Simulation summary

Experimentally, AlGaO3 (alloy, R-3c) has a band gap of 6.45 eV (film, XPS energy-loss onset). We ran HSE06@PBE on AlGaO<sub>3</sub> (R3c) and found that its calculated smallest direct gap is 5.748 eV.
We ran optB88-vdW on WMo3Te8 (Imm2) (-3.6% biaxial strain in the (001) plane, other dimensions held) and found that its CBM effective mass is 0.44 m₀.
We ran MACE-MPA-0 (machine-learned potential) on Sr<sub>2</sub>TiMnO<sub>6</sub> (Fm-3m) (-1.2% biaxial strain in the (001) plane) and found that its V/N is 11.7 A^3/atom.
We ran PBE+D3(BJ) on Al4C2Sn (R3m) (at 4 GPa) and found that its volume change is -3.989 %.
When MgCdS<sub>2</sub> (R3m) is calculated with DFT (PBEsol), the CBM effective mass is 0.19 m₀.
We ran DFT (PBE) on B<sub>2</sub>NP (R3m) and found that its second-order elastic constant C<sub>13</sub> is 71.25 GPa, its second-order elastic constant C<sub>33</sub> is 599.7 GPa and its second-order elastic constant C<sub>44</sub> is 179.7 GPa.
We ran LDA (VWN) on Ge2Bi2Te5 (R3m) and found that its calculated E<sub>g</sub> is 0.22 eV.
When HfNbTi2O8 (Cmm2) is calculated with DFT (PBEsol), the unit-cell edge length a is 6.619 angstrom, the b is 6.690 angstrom, the unit-cell edge length c is 6.079 angstrom, the crystallographic density D<sub>x</sub> is 6.108 g cm⁻³, the ⟨d<sub>NN</sub>⟩ is 1.978 angstrom and the shortest O–neighbor distance in the first coordination shell is 1.935 angstrom.
When NbMoAl<sub>10</sub> (R-3) is calculated with PET-OMat-S (machine-learned potential), the bulk modulus B<sub>0</sub> is 106 GPa.
We ran r²SCAN+rVV10 on SrZr<sub>3</sub>O<sub>6</sub> (P4/mmm) and found that its V/N is 13.8 A^3/atom.
When KMgYH<sub>6</sub> (P3m1) is calculated with hybrid DFT (HSE06), the calculated E<sub>g</sub> is 2.80 eV.
We ran DFT (PBE) on Al<sub>2</sub>InN<sub>3</sub> (Immm) and found that its calculated E<sub>g</sub> is 2.56 eV.
We ran SCAN on SnTeO<sub>5</sub> (Amm2) (on the lattice of SnWO5) and found that its calculated E<sub>g</sub> is 0.00 eV.
We ran PBE+D3(BJ) on MgI<sub>2</sub> (R-3m) (-2.4% biaxial strain in the (0001) plane, other dimensions held) and found that its ⟨d<sub>NN</sub>⟩ is 2.883 angstrom, its shortest I–neighbor distance in the first coordination shell is 2.883 angstrom and its longest I bond length in the first coordination shell is 2.883 angstrom.
When B2 VMn is calculated with DFT (r2SCAN), the density of states N(E) averaged over approximately E<sub>F</sub> ± 0.2 eV is 0.264 states/eV per atom and the average band velocity magnitude at E<sub>F</sub> is 5.955 10⁵ m/s.
When ScInN2 (P-4m2) is calculated with DFT (PBEsol), the hole eff. mass (directional harmonic avg.) is 1.116 m₀, the G<sub>H</sub> is 44.24 GPa, the modulus of elasticity (Hill average) is 120.2 GPa, the second-order elastic constant C<sub>11</sub> is 232.1 GPa and the second-order elastic constant C<sub>12</sub> is 76.33 GPa.